DFT results

compound & symmetry & case & experiment & method & remark & result \\
\hline
SiGe & P-3m1 & - & Si0.5Ge0.5 (diamond-type random alloy, Fd-3m): highest zone-centre phonon 490 cm⁻¹ (film, 300 K, Raman scattering) & GFN1-xTB (tight binding) & without LO-TO splitting & highest phonon wavenumber at q = 0 (without LO–TO splitting) 436 cm^-1 \\
WMoP3N & Cm & - & - & r2SCAN & - & density ρ 8.046 g cm⁻³; nearest-neighbor distance averaged over all atoms 2.042 angstrom; lattice parameter along the a axis 10.98 angstrom; lattice constant b 3.095 angstrom; c-axis lattice parameter 4.699 angstrom; cell angle beta (conventional cell) 91.22 ° \\
NbTiO4 & Cmmm & +1% uniaxial strain along [001] & - & PBE & - & distance from oxygen to the furthest atom in its first coordination sphere 2.044 angstrom; average Poisson strain -0.325 % \\
Ti3SrBa2O9 & Pmm2 & +1% uniaxial strain along [100] & - & r2SCAN & - & lattice parameter along the a axis 3.999 angstrom; lattice constant b 11.85 angstrom; c-axis lattice parameter 4.004 angstrom; density ρ 5.686 g cm⁻³; nearest-neighbor distance averaged over all atoms 2.094 angstrom; shortest Ba–neighbor distance in the first coordination shell 2.792 angstrom \\
SmLuTe2 & R-3m & - & - & PET-OMat-S (machine-learned potential) & - & volume per atom 29.2 Å³ per atom \\
AuIn2Cl3 & P-3m1 & - & - & PBE & - & effective mass of electrons 0.31 m0 \\
Mg2SnTiO6 & P4/mmm & - & - & rigid-ion Morse (force field) & - & lowest zone-center optical phonon frequency (negative if imaginary) -178.6 cm^-1 \\
GaInS2 & P-3m1 & -1.5% biaxial strain in the (0001) plane & - & PBE+D3 & - & volume per atom 23.8 Å³ per atom \\
GaF3 & R-3c & - & - & AM05 & - & effective mass of electrons 0.50 m0 \\
Ti2CaBaO6 & P4/mmm & - & - & WC & doubtful & reciprocal of the direction-averaged inverse hole effective mass 1.149 m0 \\
SnGeTe4 & Cmc21 & +0.75% biaxial strain in the (010) plane & - & rev-vdW-DF2 & - & lattice parameter along the a axis 4.292 angstrom; lattice constant b 14.48 angstrom; c-axis lattice parameter 12.03 angstrom; density ρ 6.234 g cm⁻³; nearest-neighbor distance averaged over all atoms 2.818 angstrom; shortest Sn–neighbor distance in the first coordination shell 2.923 angstrom \\
Ba2InTaO6 & P4/mmm & -1% biaxial strain in the (110) plane & - & PBE & doubtful & reciprocal of the direction-averaged inverse hole effective mass 0.639 m0 \\
Sn2Si3 & C2/m & +3.6% shear strain between [001] and [010] & - & PBEsol & - & energy relative to the unstrained structure 4.993 meV atom⁻¹; shear stress component 1.776 GPa \\
In2Sc2YN5 & Imm2 & - & - & r2SCAN & without LO-TO splitting & highest phonon wavenumber at q = 0 (without LO–TO splitting) 612 cm^-1 \\
Sn2ZrS6 & - & nanosheet, -0.5% biaxial strain in its plane & - & PBE & - & computed VBM–CBM gap 0.90 eV \\
NbLi5O5 & C2/m & - & - & SevenNet-0 (machine-learned potential) & - & formation energy per atom -2.25 eV per atom \\